Compound	Space group	Case	lab value	Theory	Remark	Result
SnSiO3	R-3, #148	-	-	HSE06@PBE	-	theoretical energy band gap 2.41 eV
ordered In0.5Sc0.5N	P-4m2, #115	in the InGaN2 lattice	-	DFT-LDA	without LO-TO splitting	ω_max(Γ) 697 1/cm
moncheite (platinum ditelluride)	-	-	volume = 24.43 Å³/atom (diffraction)	DFT (PBE)	-	volume per atom 25.7 Å³ per atom
hcp Cd	P63/mmc	-	-	PBEsol+D3(BJ)	-	N(E) within ~0.2 eV of E_F 0.214 states/eV per atom; mean magnitude of the group velocity on the Fermi surface 14.17 10⁵ m/s
rocksalt lead(II) selenide	-	under biaxial strain of -1% in the (111) plane	unstrained PbSe (Fm-3m): volume = 28.67 Å³/atom (298 K, diffraction)	DFT (PBE)	-	volume per atom 29.7 Å³ per atom
layered alpha-lithium metaaluminate	-	under biaxial strain of +0.8% in the (11-20) plane	-	DFT (PBEsol)	-	CBM effective mass 0.51 m_e
wurtzite mercuric selenide	-	-	HgSe (F-43m): volume = 28.07 Å³/atom (diffraction)	DFT (PBEsol)	-	volume per atom 29.0 Å³ per atom
breithauptite (nickel monoantimonide)	P63/mmc, #194	P = 10 GPa	-	WC	doubtful	mean magnitude of the group velocity on the Fermi surface 6.596 10⁵ m/s
AlB2-type magnesium diboride	P6/mmm, #191	-	volume = 9.68 Å³/atom (diffraction)	DFT (PBEsol)	-	volume per atom 9.5 Å³ per atom
ordered Zr0.5Hf0.5C	P4/mmm, #123	-	-	SCAN	-	N(E) within ~0.2 eV of E_F 0.119 states/eV per atom
dipotassium hexachlorotungstate	Fm-3m, #225	-	-	DFT (PBEsol)	-	Poisson's ratio (Hill) 0.289; longitudinal sound velocity v_l (polycrystalline) 2.868 km s⁻¹; transverse sound velocity v_t of the polycrystalline aggregate 1.561 km s⁻¹; elastic Debye temperature θ_D 176.8 K
Pd2AuSbSn	P3m1, #156	-	-	DFT (PBEsol)	-	E_form -0.33 eV per atom
HfSiO4	I41/amd	-	volume = 10.73 Å³/atom (diffraction)	DFT (PBEsol)	-	volume per atom 10.8 Å³ per atom
B4P3N	Cm, #8	-	-	DFT (PBEsol)	-	longitudinal sound velocity v_l (polycrystalline) 11.46 km s⁻¹; transverse sound velocity v_t of the polycrystalline aggregate 7.216 km s⁻¹; elastic Debye temperature θ_D 1094 K
Cd2TeSe	Cm	-	-	LAK	doubtful: it includes the strain energy of another functional's geometry	E_form -0.68 eV per atom
Mg2BaSb2	P-3m1, #164	-	-	HSE06@PBE	-	theoretical minimum direct band gap 2.162 eV